{"formula": "IrNi5", "sg": "Cmmm", "xc": "GGA-PBEsol", "remark": "doubtful", "near-Fermi-level density of states (DOS, window half-width ≈ 0.2 eV) [states/eV per atom]": 1.741, "spin polarization around the Fermi energy [%]": -31.73}
{"formula": "cubic VHg", "sg": "Pm3̄m, No. 221", "xc": "PBEsol+DMFT", "remark": "not the ground state", "largest local d moment surviving at long times in the paramagnet [μB]": 3.158, "largest instantaneous d-electron local moment [μB]": 3.433}
{"formula": "tetragonal Pd₄Ir₄Si₃Ge", "sg": "I4mm, No. 107", "xc": "optB88-vdW", "remark": "doubtful: it includes the strain energy of another functional's geometry", "ΔEf [eV per atom]": -0.37}
{"formula": "UAsSb", "sg": "P4/nmm", "xc": "PBEsol+SOC", "near-Fermi-level density of states (DOS, window half-width ≈ 0.4 eV) [states/eV per atom]": 1.510, "highest spin moment of any atom [μB]": 1.359, "largest orbital moment magnitude on any atom [μB]": 2.129}
{"formula": "monoclinic CdMnTe₂", "sg": "Cm, No. 8", "case": "(001) plane strained biaxially by +1%", "xc": "DFT-LDA", "calculated energy gap [eV]": 0.98, "lab value": "unstrained CdMnTe2 (alloy, F-43m): band gap 2.2 eV (293 K, optical absorption edge)"}
{"formula": "tetragonal Hf₅AlRh₄", "sg": "P4/mmm, No. 123", "case": "external pressure of 1.5 GPa", "xc": "r²SCAN", "volume [Å³/atom]": 17.2}
{"formula": "orthorhombic Ni₅Ge", "sg": "Cmme, No. 67", "case": "ferromagnetic", "xc": "GGA-PBEsol", "near-Fermi-level density of states (DOS, window half-width ≈ 0.4 eV) [states/eV per atom]": 1.383, "spin polarization around the Fermi energy [%]": -10.69, "highest spin moment of any atom [μB]": 0.163}
{"formula": "RbCuF6", "sg": "R-3", "xc": "GGA-PBEsol", "Voigt–Reuss–Hill shear modulus [GPa]": 3.64, "Young's modulus (Voigt–Reuss–Hill average) [GPa]": 10.19, "elastic tensor component C11 [GPa]": 26.31, "elastic tensor component C12 [GPa]": 13.31, "elastic tensor component C13 [GPa]": 8.15}